Calculated properties

SrAg4Zn (space group P-6m2, No. 187), palladium substituting for silver (Pd(Ag)) (8-fold site), 1/24 substitution by AM05 (remark: doubtful: it includes the strain energy of another functional's geometry) → substitutional energy -0.58 eV
Sb2AsS2 (space group C2/m, No. 12), nanosheet, number of layers: 3 by r2SCAN+D3(BJ) → ionization energy 4.52 eV
CsKS (space group P4/nmm, No. 129) by PET-MAD-S 1.6+D3(BJ) (machine-learned potential) → single-crystal elastic constant C44 7.49 GPa, Poisson's ratio from the Hill-averaged bulk and shear moduli 0.300, polycrystalline longitudinal elastic wave velocity v_l 3.043 km s⁻¹, v_t (polycrystal) 1.627 km s⁻¹, Debye temperature (elastic) 165.4 K
perovskite zinc metagermanate (space group Pnma, No. 62), platinum substituting for germanium (Pt(Ge)), 1/8 substitution by DFT-HSE06 → substitutional energy 3.71 eV
Hf5Co2Pt (space group Fmmm, No. 69), copper substituting for cobalt (Cu(Co)), 1/8 substitution by SevenNet-0 (machine-learned potential) (remark: doubtful) → substitutional energy 0.83 eV
Ni3AgAl4 (space group P4/mmm, No. 123) by DFT-r2SCAN → density of states within about 0.4 eV of the Fermi energy 0.346 states/eV per atom
Cd6SSe2Te3 (space group Cm, No. 8), mercury substituting for cadmium (Hg(Cd)) (site 5 of 6), 1/18 substitution by DFT-r2SCAN → substitutional energy 1.11 eV
La8Ag2Al (space group C2/m) by DFT-PBEsol → bulk elastic modulus 40 GPa
Bi2OS2 (space group C2/m, No. 12), nanosheet, number of layers: 2 by HISS+SOC → average electron effective mass 0.76 m0
Ti3CrAl2C2 (space group P3m1, No. 156), vanadium substituting for titanium (site 3 of 3), 1/12 substitution by DFT-HSE06 → density of states within about 0.4 eV of the Fermi energy 0.330 states/eV per atom
SrPd3CuB (space group P6/mmm, No. 191), iron substituting for palladium (Fe(Pd)), 1/18 substitution by DFT-PBEsol → density of states within about 0.4 eV of the Fermi energy 0.332 states/eV per atom, spin polarization near the Fermi level -17.28 %, net magnetic moment of the simulation cell (spin only) 1.341 μ_B, largest local magnetic moment (spin contribution) 1.675 μ_B
TaMo4N5 (space group Amm2), neutral Mo vacancy (site 4 of 4), 50-atom cell by DFT-HSE06 → density of states within about 0.4 eV of the Fermi energy 0.352 states/eV per atom
In2PbF4 (space group I4/mmm) by LDA (VWN) → average electron effective mass 0.29 m0
ScNi2P2 (space group I4/mmm), (100) surface, 5.6 Å film by vdW-DF → calculated band gap 0.00 eV
Cu4Al4TeSe3S4 (space group P1, No. 1) by DFT-r2SCAN → mean atomic volume 20.6 Å^3/atom
(010) In2HfSiO7 surface (space group Cm, No. 8), thickness t = 8.8 Å by DFT-r2SCAN → E_vac − E_CBM 3.96 eV
(10-11) Pt3Pd2Zn4 surface (space group P-3m1, No. 164), thickness t = 10.1 Å by DFT-r2SCAN → density of states within about 0.2 eV of the Fermi energy 0.327 states/eV per atom
MnAu8Cu2 (space group C2/m, No. 12) by DFT-HSE06 (remark: doubtful: it includes the strain energy of another functional's geometry) → E_form -0.12 eV/atom
TiNb2C2 (space group C2/c), Zr substituting for Ti, 1 in 6 by DFT-r2SCAN → a 5.416 Å, b-axis length 9.435 Å, c-axis length 5.421 Å, average distance from the impurity site to the 4 nearest atoms 2.260 Å, change in cell volume per atom 1.390 %
SnSi6C4Ge3 (space group P1, No. 1), boron substituting for silicon (B(Si)) (site 1 of 6), 1/18 substitution by DFT-r2SCAN → density of states within about 0.4 eV of the Fermi energy 0.109 states/eV per atom
V3W (space group Fm-3m, No. 225), neutral missing vanadium atom (Va(V)) (next to 4 V and 4 W), 32-atom simulation cell by DFT-HSE06 → density of states within about 0.4 eV of the Fermi energy 1.001 states/eV per atom
R-phase bismuth ferrite, strontium substituting for bismuth (Sr(Bi)), 1/8 substitution by DFT-PBEsol (remark: doubtful: the cell isn't fully relaxed) → calculated maximum gap around the Fermi energy 0.347 eV, calculated energy separation between the highest filled and lowest empty states 0.029 eV
monoclinic zirconia, indium substituting for zirconium (In(Zr)), 1/16 substitution by DFT-HSE06 → calculated maximum gap around the Fermi energy 3.393 eV, calculated energy separation between the highest filled and lowest empty states 1.926 eV, net magnetic moment of the simulation cell (spin only) 1 μ_B, largest local magnetic moment (spin contribution) 0.621 μ_B; vs lab value: undoped ZrO2 (P21/c): band gap = 5.5 eV
MgHgZn4S6 (space group P3m1, No. 156), neutral lithium interstitial (Li(i)), 36-atom simulation cell by DFT-r2SCAN → calculated maximum gap around the Fermi energy 1.594 eV, calculated energy separation between the highest filled and lowest empty states 0.000 eV
Ta11W (space group Cmmm), (010) surface, 13.9 Å film by DFT-r2SCAN → work function Φ 4.82 eV
Y2BiO2 (space group I4/mmm, No. 139), rhenium substituting for yttrium (Re(Y)), 1/10 substitution by r2SCAN+D3(BJ)-ATM → substitutional energy 8.83 eV
(100) CdHg4Se3Te2 surface (space group Imm2, No. 44), thickness t = 4.5 Å by DFT-PBEsol → ionization energy 5.19 eV
Ag2Cd3HgAl2S8 (space group Pm, No. 6) by DFT-HSE06 → E_form -0.69 eV/atom
CoGaSn (space group F-43m, No. 216), zinc substituting for gallium (Zn(Ga)), 1/8 substitution by DFT-PBEsol → density of states within about 0.4 eV of the Fermi energy 0.701 states/eV per atom
Zr3TiB2 (space group Cm, No. 8) by DFT-r2SCAN → density 5.943 g/cm^3, mean distance to the closest neighbouring atom 2.274 Å, a 12.22 Å, b-axis length 3.222 Å, c-axis length 4.963 Å, lattice parameter β (conventional cell) 101.1 degrees
CoTeI (space group C2/m), sheet, 1 layer by DFT-HSE06 → E_vac − E_CBM 3.92 eV
BaMgTe2O7 (space group Ama2, No. 40), bismuth substituting for tellurium (Bi(Te)) (4-fold site), 1/12 substitution by DFT-PBEsol (remark: doubtful: the cell isn't fully relaxed) → calculated maximum gap around the Fermi energy 2.127 eV, calculated energy separation between the highest filled and lowest empty states 0.000 eV